Computed values

Task: estimate the r²SCAN result for Cd2Ge2BiAs3 (C2, No. 5).
Answer: lowest optical phonon frequency at Γ (imaginary shown as negative) 35.70 cm^-1

Q: What does PBEsol give for B19 WIr (Pmma, No. 51) ((001) biaxial strain, ε = +0.8%)?
A: The lowest optical phonon frequency at Γ (imaginary shown as negative) is 93.66 cm^-1.

Task: estimate the PET-OMat-S (machine-learned potential) result for ZrTaNiSi3 (Amm2).
Answer: lowest optical phonon frequency at Γ (imaginary shown as negative) 126.8 cm^-1

Q: What does PBEsol give for TaAu (P4/mmm, No. 123)?
A: The lowest optical phonon frequency at Γ (imaginary shown as negative) is 107.8 cm^-1.

Q: What does r²SCAN give for CdGeBi2 (I-42d)?
A: The lowest optical phonon frequency at Γ (imaginary shown as negative) is 14.72 cm^-1.

Q: What does HSE06 give for Na2AgCl3 (Immm, No. 71)?
A: The lowest optical phonon frequency at Γ (imaginary shown as negative) is 58.10 cm^-1.

Q: What does PBEsol+D3(BJ) give for wurtzite InSb (P63mc) (+3% shear strain between [0001] and [1-100])?
A: The lowest optical phonon frequency at Γ (imaginary shown as negative) is 23.22 cm^-1.

Q: What does PET-OMat-S (machine-learned potential) give for LuYRu2Si2 (P4mm, No. 99)?
A: The lowest optical phonon frequency at Γ (imaginary shown as negative) is 95.62 cm^-1.

Task: estimate the LDA result for Zr3S4Te2 (P-3m1, No. 164).
Answer: lowest optical phonon frequency at Γ (imaginary shown as negative) 22.25 cm^-1

Q: What does r²SCAN give for Sc2Hf2O5Se2 (I4/mmm, No. 139)?
A: The lowest optical phonon frequency at Γ (imaginary shown as negative) is 50.19 cm^-1, the average high-frequency dielectric constant is 6.489 and the n_avg (long-wavelength limit, mean over directions) is 2.547.

Task: estimate the PBEsol result for GeO2 (Ima2, No. 46) (-2% [100] uniaxial strain).
Answer: lowest optical phonon frequency at Γ (imaginary shown as negative) 68.89 cm^-1, average high-frequency dielectric constant 2.455 and n_avg (long-wavelength limit, mean over directions) 1.567
In the lab, unstrained GeO2 (P42/mnm) shows an electronic permittivity of 4.1 (in the basal plane). In the lab, unstrained GeO2 (amorphous) shows a refractive index of 1.607 (at 589 nm).

Q: What does AM05 give for Pb3GeO6 (R-3, No. 148)?
A: The lowest optical phonon frequency at Γ (imaginary shown as negative) is 80.90 cm^-1.

Task: estimate the PBEsol result for ordered GeS0.8Se0.2 (I4/mmm, No. 139).
Answer: lowest optical phonon frequency at Γ (imaginary shown as negative) -94.88 cm^-1

Q: What does MACE-MPA-0 (machine-learned potential) give for Rh2CuAl (P4/mmm, No. 123)?
A: The lowest optical phonon frequency at Γ (imaginary shown as negative) is 94.45 cm^-1.

Task: estimate the r²SCAN result for YPd3P (I4mm, No. 107).
Answer: lowest optical phonon frequency at Γ (imaginary shown as negative) 104.9 cm^-1

Task: estimate the PBEsol result for AuPO4 (I-4, No. 82).
Answer: lowest optical phonon frequency at Γ (imaginary shown as negative) 180.6 cm^-1

Task: estimate the PET-OMat-S (machine-learned potential) result for LiScNiSi (F-43m, No. 216) ((001) biaxial strain, ε = +1.2%).
Answer: lowest optical phonon frequency at Γ (imaginary shown as negative) 205.9 cm^-1

Task: estimate the PBEsol result for ordered Sn0.375Ge0.25Si0.375 (P3m1, No. 156) (at p = 1 GPa).
Answer: lowest optical phonon frequency at Γ (imaginary shown as negative) 31.12 cm^-1

Task: estimate the HSE06 result for RuSn2 (I4/mcm) (+0.8% biaxial strain in the (100) plane).
Answer: lowest optical phonon frequency at Γ (imaginary shown as negative) 89.66 cm^-1

Task: estimate the PBEsol result for CaPt3Cu2 (P6/mmm, No. 191).
Answer: lowest optical phonon frequency at Γ (imaginary shown as negative) 45.95 cm^-1

Task: estimate the PBEsol result for 4H-ZnS ((0001) biaxial strain, ε = +3.6%).
Answer: lowest optical phonon frequency at Γ (imaginary shown as negative) 52.21 cm^-1, mean κ_lat (T = 300 K) 19.34 W/mK, κ_L perpendicular to c at 300 K 19.88 W/mK, c-axis component of the lattice thermal conductivity tensor at 300 K 18.26 W/mK and mean κ_lat of the monoisotopic crystal at T = 300 K 20.32 W/mK
As measured, unstrained ZnS (F-43m) has a thermal conductivity of 27 W/(m K) (m-ZnS grade). As measured, unstrained ZnS (wurtzite, P63mc) has a thermal conductivity of 27 W/(m K) (in the basal plane). As measured, unstrained ZnS (zincblende, F-43m) has a thermal conductivity of 26.4 W/(m K) (273 K, mineral).

Task: estimate the PET-MAD-S 1.6 (machine-learned potential) result for AgBSe2 (I-42d, No. 122).
Answer: lowest optical phonon frequency at Γ (imaginary shown as negative) 26.46 cm^-1

Task: estimate the HSE06 result for BaPd2Ag4 (I4/mmm, No. 139).
Answer: lowest optical phonon frequency at Γ (imaginary shown as negative) 59.52 cm^-1

Q: What does PET-OMAD-S+D3(BJ) (machine-learned potential) give for ZnO (+0.5% [1-100] uniaxial strain)?
A: The lowest optical phonon frequency at Γ (imaginary shown as negative) is 82.40 cm^-1.

Task: estimate the HSE06 result for TiV2Ga3 (Cmmm, No. 65) (+1.2% [010] uniaxial strain).
Answer: lowest optical phonon frequency at Γ (imaginary shown as negative) 178.6 cm^-1

Task: estimate the r²SCAN result for WAlO4 (Cmmm, No. 65) (-4.5% uniaxial deformation along [001], cell otherwise fixed).
Answer: lowest optical phonon frequency at Γ (imaginary shown as negative) 126.2 cm^-1

Q: What does PET-OMat-S (machine-learned potential) give for GeSiC (Imm2, No. 44)?
A: The lowest optical phonon frequency at Γ (imaginary shown as negative) is 131.0 cm^-1.

Q: What does r²SCAN give for IrN2 (P21/c) (-1.2% uniaxial strain along [010])?
A: The lowest optical phonon frequency at Γ (imaginary shown as negative) is 177.8 cm^-1.

Task: estimate the SevenNet-l3i5 (machine-learned potential) result for CaLa2SnO (P4/mmm).
Answer: lowest optical phonon frequency at Γ (imaginary shown as negative) 41.78 cm^-1

Task: estimate the PBEsol result for BaPdCuGa (R3m, No. 160) ((0001) biaxial strain, ε = -3%).
Answer: lowest optical phonon frequency at Γ (imaginary shown as negative) 54.30 cm^-1

Task: estimate the r2SCAN+D3(BJ) result for Bi2OS2 (P4/nmm, No. 129) ((001) biaxial strain, ε = +2%).
Answer: lowest optical phonon frequency at Γ (imaginary shown as negative) -65.39 cm^-1

Q: What does HSEsol give for MoPt2-type VPt2 (-2.25% (010) biaxial strain, out-of-plane dimension fixed)?
A: The lowest optical phonon frequency at Γ (imaginary shown as negative) is 123.9 cm^-1.